At the rVV10 level, SiSSe (C2/m) shows a lowest optical phonon at the zone centre (negative if imaginary) of 63.11 cm⁻¹.

At the DFT-r2SCAN level, barium yttrium oxide (BaY2O4) (Fd-3m, cubic) (+0.75% isotropic strain within the (110) plane) shows an energy relative to the unstrained cell of 0.911 meV/atom and a mean in-plane stress, positive in tension of 1.258 GPa.

According to PBEsol+U, strontium metavanadate (SrV2O6) (C2/m, monoclinic) has a mean electronic relative permittivity of 4.843 and a long-wavelength refractive index (mean over directions) of 2.201.

At the DFT-r2SCAN level, InGa2AlP4 (Cm, monoclinic) shows a static dielectric constant of 11.

According to PET-OMat-S (machine-learned potential), Cd4SSeTe2 (R3m, rhombohedral) has a volume of 32 Å³ per atom.

According to r²SCAN+D3(BJ)-ATM, B6As3PSb2 (P1, triclinic) has a mean electronic relative permittivity of 9.961 and a long-wavelength refractive index (mean over directions) of 3.156.

At the mBEEF level, ScZrAl (P4/nmm, tetragonal) shows a formation energy of -0.3 eV per atom.

According to PBEsol+SOC, LiCo2GaS4 (I-42m, tetragonal) has a net magnetic moment of 0.0 μB per atom.

At the MACE-MPA-0 (machine-learned potential) level, Mg2Cd2HgSe5 (Imm2) shows a lowest optical phonon at the zone centre (negative if imaginary) of 25.34 cm⁻¹.

At the DFT-PBEsol level, SiGe7 (R3) shows a computed band gap of 0.0 eV.

According to optPBE-vdW, zirconium triselenide (ZrSe3) (P21/m, monoclinic) has a volume of 25 Å³ per atom. When ZrSe3 (P21/m) is measured, the volume is 23.74 Å³/atom (diffraction).

According to MACE-MPA-0+D3(BJ) (machine-learned potential), ZnWO4 (P2/c) (+2% uniaxial strain along [010], other dimensions held) (remark: without LO-TO splitting) has a highest zone-center phonon frequency of 845 cm⁻¹. Experimentally, unstrained ZnWO4 (wolframite, P2/c) has a highest zone-centre phonon of 906.9 cm⁻¹ (highest Raman-active mode (Ag); infrared modes not listed, Raman spectroscopy).

At the DFT-HSE06 level, SrPb2Bi (P4/mmm) (+0.8% biaxial strain in the (110) plane) shows a volume of 32 Å³ per atom.

At the DFT-r2SCAN level, Hf4N4SO (Cmmm, orthorhombic) shows a mean electronic relative permittivity of 5.412 and a long-wavelength refractive index (mean over directions) of 2.326.

At the r²SCAN+D3(BJ) level, W2ReS5Te (Cm, monoclinic) shows a volume of 19 Å³ per atom.

According to DFT-PBEsol, AgBC4P2N2 (Cmm2, orthorhombic) (remark: doubtful: the cell and its end members may not have kept one structure) has an energy of mixing from AgBC4N4 and AgBC4P4 in the P-43m structure of -33.81 meV/atom.